Calculated properties

compound	symmetry	case	experiment	theory	remark	calculated band-gap energy [eV]
Cd2Hg2ZnSe5	R3m	-	-	HISS	-	0.93
Al4Se3S3	Cm	uniaxial [001] strain of -1%	-	r²SCAN+D3(BJ)	-	1.89
Mg2CdZnO4	Cm	+1% biaxial strain in the (001) plane, other dimensions held	-	DFT-LDA	-	1.21
In2GaAlP4	P3m1	-	Al0.25Ga0.25In0.5P (alloy, F-43m): band gap = 2.25 eV (disordered alloy, at direct-indirect crossover composition)	DD-r²SCANH	-	1.72
CsRbV2N4	F-43m	-	-	GLLB-SC	-	1.27
La4Pd3O8	I4/mmm	-	-	r²SCAN+SOC	-	0.00
cubic BaMoO3	-	uniaxial [001] strain of -0.5%	-	GGA-PBEsol	-	0.00
Cu5Au	P2/m	-	-	r²SCAN+SOC	-	0.00
Ga5PAs4	I-4m2	-	Ga5PAs4 (alloy, F-43m): band gap = 1.62 eV (300 K)	r²SCANh	-	1.69
Zr3Ir6FeCo2	C2/m	-	-	vdW-DF-cx	not the ground state	0.00
ZnV2O6	Amm2	+2% biaxial strain in the (001) plane	unstrained ZnV2O6 (C2/m): band gap = 2.09 eV (powder, diffuse reflectance)	HSE06 hybrid DFT	-	3.40
Sr4P2ClBr	P2/m	-	-	DFT-LDA	-	1.37
ZrTa2Hf3	P4/mmm	-	-	HSE06 hybrid DFT	-	0.00
RuPtAgAl3	Amm2	at the lattice parameters of RuPtCuAl3	-	HSE06 hybrid DFT	-	0.00
Pb5Si3	Amm2	-	-	r2SCAN meta-GGA	-	0.00
Hg2ZnSe2Te	I-4m2	-	-	HSEsol	-	0.18
Mg2ZrTaN4	P2/m	-	-	HSE06 hybrid DFT	-	0.00
MgSn	Pm-3m	at the lattice parameters of InSn	-	LDA+SOC	-	0.00
KNaTl2Cl4	P2/m	-	-	HISS+SOC	-	4.18
CaO4	P2/m	-	-	r²SCAN+D3(BJ)	-	0.00
normal spinel magnesium orthostannate	-	-	-	HSE06 hybrid DFT	-	3.75
AuPbBi	P3m1	-	-	DFT-LDA	-	0.00
tetragonal PbTiO3	P4mm	+1.5% biaxial strain in the (110) plane	-	DFT-LDA	-	1.53
InGa3Al4As8	R3m	at the lattice parameters of InGa3Al4P8	-	HISS	-	1.64